Computed values

Q: What does PET-OMat-S (machine-learned potential) give for Pt2GeSi (P21/m) (+0.5% biaxial strain in the (010) plane)?
A: The V/N is 16 Å3/atom.

Q: What does r2SCAN+D3(BJ) give for Ga₂AlAs₃ (P3m1) (on the lattice of Ga2AlP3)?
A: The calculated Eg^dir is 1.937 eV.

Task: estimate the MACE-MPA-0 (machine-learned potential) result for cubic NiO (-3% biaxial strain in the (110) plane).
Answer: V/N 9 Å3/atom
In experiments on unstrained NiO (Fm-3m), the volume is 9.12 Å³/atom (diffraction).

Task: estimate the DFT-LDA result for SnS₂ (P6₃/mmc) (remark: doubtful: it relaxed to a cell whose proportions differ from the given one's by over 8%).
Answer: V/N 21 Å3/atom

Task: estimate the DFT (PBE) result for Ta₂Nb₂MoC₅ (R3̄m).
Answer: unit-cell parameter a 3.152 Å, c-axis lattice parameter 38.61 Å, mass density 10.55 g/cm³ and mean nearest-neighbor separation 2.224 Å

Q: What does DFT (PBEsol) give for ordered TiSe₀.₅S₀.₅ (Imm2)?
A: The D(E) averaged from about 0.2 eV below to about 0.2 eV above EF is 0.191 states/eV per atom and the mean Fermi velocity ⟨vF⟩ is 2.473 10⁵ m/s.

Task: estimate the DFT (PBEsol) result for Ag2In (Pmm2) (+2.4% biaxial strain in the (100) plane).
Answer: D(E) averaged from about 0.4 eV below to about 0.4 eV above EF 0.302 states/eV per atom

Task: estimate the DFT (PBEsol) result for ordered Mg₀.₅Zn₀.₅O (Pmn2₁).
Answer: unit-cell parameter a 3.265 Å, unit cell dimension b 5.468 Å, c-axis lattice parameter 5.532 Å, mass density 4.091 g/cm³ and mean nearest-neighbor separation 1.946 Å

Task: estimate the SevenNet-0 (machine-learned potential) result for LuTbFe4 (F-43m).
Answer: V/N 16 Å3/atom

Q: What does HSE06 hybrid DFT give for a sheet of AlBAs₂?
A: The calculated Eg^dir is 2.205 eV.

Q: What does LAK give for 3R-MoTe2 (R3m)?
A: The calculated energy gap is 0.9 eV.
When MoTe2 (2H, P63/mmc) is measured, the band gap is 0.88 eV (300 K, infrared measurement at ambient conditions).

Q: What does DFT-LDA give for Ge₂PbC₃ (P3m1) (-0.75% uniaxial strain along [0001])?
A: The calculated energy gap is 0.0 eV.

Task: estimate the rev-vdW-DF2 result for ordered In₀.₅Al₀.₅Se₀.₅Te₀.₅ (P3m1) (+1.6% biaxial strain in the (0001) plane, other dimensions held).
Answer: electron band mass 0.12 m_e

Q: What does DFT (PBE) give for rutile-type SiO₂ (at 4 GPa)?
A: The V/N is 8 Å3/atom.
In experiments on SiO2 (P42/mnm) at ambient pressure, the volume is 7.77 Å³/atom (diffraction).

Task: estimate the DFT (PBEsol) result for Tl₂SiF₆ (Fm3̄m) (-1% biaxial strain in the (111) plane).
Answer: unit-cell parameter a 8.391 Å, mass density 6.195 g/cm³, mean nearest-neighbor separation 1.986 Å, shortest bond length from F to its first coordination sphere 1.705 Å, first-shell F bond distance (max.) 1.705 Å and perpendicular strain ε⊥ along the (111) normal 1.312 %
Experiment gives unstrained Tl2SiF6 (Fm-3m) a density of 5.72 g/cm³. Experiment gives unstrained Tl2SiF6 (J1_1 (K2PtCl6 type), Fm-3m) a = 8.6 Å (diffraction).

Q: What does r2SCAN+rVV10 give for half-Heusler TiCoSb?
A: The electron band mass is 1.99 m_e.

Q: What does DFT-LDA give for InGa₅P₃As₃ (Cm)?
A: The calculated energy gap is 0.6 eV.

Q: What does DFT (PBE) give for ScInN2 (R-3m) (-1% biaxial strain in the (0001) plane)?
A: The strain energy Es is 3.470 meV/atom and the direction-averaged in-plane stress σip (positive for tension) is -4.299 GPa.

Task: estimate the PBE+D3(BJ) result for Bi2Te2S (R-3m) (+1.2% biaxial strain in the (0001) plane).
Answer: softest optical mode frequency at q = 0 (negative if unstable) 40.62 cm^-1

Q: What does vdW-DF give for Sc4In3N7 (R-3m) (R-3m order with 43% unlike pairs)?
A: The configurational energy relative to the ordered R3̄m structure containing 29% unlike pairs is 7.122 meV/atom.

Q: What does LDA (VWN) give for ordered In₀.₅Ga₀.₅As (P3m1) (-2% biaxial strain in the (10-10) plane)?
A: The calculated energy gap is 0.0 eV.
Experimentally, unstrained In0.5Ga0.5As (alloy, F-43m) has a band gap of 0.75 eV.

Task: estimate the r2SCAN meta-GGA result for Ba₂O₃ (I4₁md).
Answer: electron band mass 1.37 m_e

Q: What does GFN1-xTB (tight binding) give for wurtzite GaAs (P63mc)?
A: The GH is 28.91 GPa, the Hill Young's modulus EH is 73.68 GPa, the c11 is 96.62 GPa, the c12 is 36.66 GPa, the c13 is 26.49 GPa and the c33 is 117.3 GPa.
Experimentally, GaAs (F-43m) has a shear modulus of 46.6 GPa and a Young's modulus of 116 GPa.

Task: estimate the HSE06 hybrid DFT result for β-InSe (at 2 GPa).
Answer: calculated energy gap 1.2 eV
In experiments on InSe (P63/mmc), the band gap is 1.34 eV (as the energy of the lowest free exciton, at 17 K, by optical absorption, on a single crystal).

Task: estimate the PBE+D3(BJ) result for ordered TiS₁.₂₅Se₀.₇₅ (P3m1) (P3m1 order with 30% unlike pairs).
Answer: mass density 4.203 g/cm³, mean nearest-neighbor separation 2.456 Å, unit-cell parameter a 3.363 Å and c-axis lattice parameter 23.75 Å

Q: What does DFT (PBE) give for ordered Hf₀.₅Ti₀.₅VO₄ (Cmm2)?
A: The ΔHf is -2.8 eV per atom.

Task: estimate the PBE+D3(BJ) result for AgPbF6 (P-1) (remark: doubtful: it includes the strain energy of another functional's geometry).
Answer: ΔHf -1.6 eV per atom

Task: estimate the DFT (PBEsol) result for BaB₆ (Pm3̄m).
Answer: ΔHf -0.4 eV per atom
Experimentally, it has a formation enthalpy of -79.6 kcal/mol (298 K).

Task: estimate the PET-MAD-S 1.6 (machine-learned potential) result for Ti4C3N (Pm-3m) (+1.5% uniaxial strain along [001]).
Answer: softest optical mode frequency at q = 0 (negative if unstable) 239.1 cm^-1

Q: What does GFN1-xTB (tight binding) give for Pb5SSeTe3 (I4mm) (remark: without LO-TO splitting)?
A: The highest phonon wavenumber at q = 0 (without LO–TO splitting) is 266 cm^-1.

Q: What does optB88-vdW give for BiSbSeTe₂ (R3m)?
A: The bulk elastic modulus is 30 GPa.

Task: estimate the DFT (PBEsol) result for antifluorite Mg₂Pb (remark: doubtful).
Answer: D(E) averaged from about 0.2 eV below to about 0.2 eV above EF 0.087 states/eV per atom